* monoclinic HfV$_{2}$O$_{7}$ (hafnium vanadium oxide) (P2$_{1}$/c): HSE06 theoretical energy band gap 4.10 eV
* monoclinic BiTa$_{8}$Nb$_{7}$O$_{40}$ (bismuth tantalum niobium oxide) (Cm): r2SCANh theoretical E$_{g}$ (with SOC) 3.49 eV, calculated density 4.89 g/cm^3, signed distance to the hull of all other phases (positive above) 121 meV per atom
* double perovskite Sr$_{2}$CaMoO$_{6}$, (110) surface: r2SCAN+rVV10 surface energy σ 1.21 J m-2
* monoclinic Hf$_{6}$HgZn$_{2}$C$_{4}$Bi (P2$_{1}$/m): r2SCAN weighted surface energy of the Wulff shape 0.75 J m-2, Wulff area ratio A$_{hkl}$/A$_{total}$ for the dominant form 71 %, flatness of the crystal's equilibrium form 4.44, elongation ratio of the Wulff shape 1.12, Wadell sphericity of the Wulff polyhedron 0.61, E$_{form}$ (5 nm NP) -0.577 eV per atom
* orthorhombic PbLa$_{2}$O$_{5}$ (lead lanthanum oxide) (Pnma): a learned potential, on a structure that the potential relaxed and DFT didn't MLIP-relaxed volume (no DFT relaxation) 15.69 Å³/atom, MLIP formation energy (MLIP-relaxed structure, no DFT relaxation) -2.728 eV per atom, ML-potential decomposition energy (negative if stable, structure relaxed by the potential and not by DFT) 67 meV per atom
* orthorhombic WIr$_{2}$ intermetallic (Cmcm): r2SCAN ΔH$_{f}$ -0.31 eV per atom
* tetragonal Sr$_{8}$O$_{7}$ (strontium oxide) (P4/mmm): r2SCAN+rVV10 modulus of elasticity in shear 53 GPa, tensile modulus 129 GPa
* orthorhombic Zr$_{2}$IrAu$_{3}$ intermetallic (Amm2): r2SCAN ΔH$_{f}$ -0.71 eV per atom
* monoclinic MoZn$_{4}$In$_{8}$Sn$_{3}$Sb$_{15}$Te (Pm), (10$\bar{1}$) surface: r2SCAN+rVV10 surface energy σ 0.61 J m-2
* AlCrO3 (R3c): r2SCAN bulk modulus K 244 GPa
* trigonal Ni$_{2}$Te (nickel telluride) (P$\bar{3}$m1): r2SCAN average volume per atom 17.7 Å³/atom
* bismuthinite (Bi$_{2}$S$_{3}$): r2SCAN average volume per atom 26.1 Å³/atom [measured: volume 25.11 Å³/atom (diffraction)]
* tetragonal Ag$_{2}$BeSiS$_{4}$ (I$\bar{4}$): r2SCAN signed distance to the hull of all other phases (positive above) -3 meV per atom
* orthorhombic TiPt$_{2}$Cd intermetallic (Pmma): r2SCAN calculated density 13.96 g/cm^3, signed distance to the hull of all other phases (positive above) 72 meV per atom, cohesive energy (E$_{coh}$) 4.99 eV per atom, electronic density of states at the Fermi level N(E$_{F}$) 0.58 per eV per atom
* triclinic Gd$_{2}$LuYSi$_{2}$O$_{10}$ (P$\bar{1}$): r2SCAN ΔH$_{f}$ -3.60 eV per atom
* Hf (P6/mmm), (10-12) surface: r2SCAN work function φ 3.65 eV [measured: Hf (P63/mmc): work function 3.6 eV (thermionic)]
* Gd8MnGa7O24 (P21/c), (10-2) surface: r2SCAN surface energy σ 1.34 J m-2
* MgCdBe2Te4 (I-42m): r2SCAN bulk modulus K 47 GPa
* rhombohedral Pd$_{2}$GaSn$_{3}$ intermetallic (R$\bar{3}$m), (10$\bar{1}$4) surface: r2SCAN surface energy σ 0.63 J m-2
* CaRu2B2 (Fddd): r2SCAN average volume per atom 14.5 Å³/atom
* La2Th (Immm), (101) surface: r2SCAN+rVV10 surface energy σ 0.98 J m-2
* Rb2TeS (R3m): r2SCAN+rVV10 theoretical energy band gap 1.12 eV
* hexagonal Fe$_{3}$Sb (iron antimonide) (P6$_{3}$/mmc): r2SCAN calculated density 8.36 g/cm^3, signed distance to the hull of all other phases (positive above) 79 meV per atom, cohesive energy (E$_{coh}$) 4.05 eV per atom, electronic density of states at the Fermi level N(E$_{F}$) 0.46 per eV per atom
* hexagonal MgBe$_{3}$Te$_{4}$ (magnesium beryllium telluride) (P6$_{3}$mc): derived from a search for surface states (r2SCAN+rVV10) (remark: may differ on a face or cut of like energy) fraction of the bulk semilocal band gap retained at the surface 90 %
* cubic MoTc$_{2}$Si (molybdenum technetium silicide) (Fm$\bar{3}$m): r2SCAN magnetic moment 0.00 μ_B/atom
* CsWNSe2 (Pbcm): r2SCAN+rVV10 average volume per atom 29.2 Å³/atom
* Ti2CN (Pmma): r2SCAN modulus of elasticity in shear 213 GPa, tensile modulus 511 GPa [measured: Ti2CN (alloy, Fm-3m): Young's modulus 430 GPa (sound velocity)]
* hexagonal Sc$_{3}$Ni$_{7}$B$_{2}$ (scandium nickel boride) (P6$_{3}$/mmc), (0001) surface, nonmagnetic calculation: PBEsol surface energy σ 2.22 J m-2
* tetragonal LaPd$_{5}$Te$_{2}$ (lanthanum palladium telluride) (I4/mmm): r2SCAN ΔH$_{f}$ -0.40 eV per atom
* orthorhombic MgZn$_{2}$TeSe$_{2}$ (Cmc2$_{1}$): r2SCAN+rVV10 magnetic moment 0.00 μ_B/atom
* Ca3N2 (P-1): PBEsol bulk modulus K 54 GPa
* orthorhombic MoO$_{2}$Cl$_{2}$ (Cmc2$_{1}$): HSE06 theoretical energy band gap 3.31 eV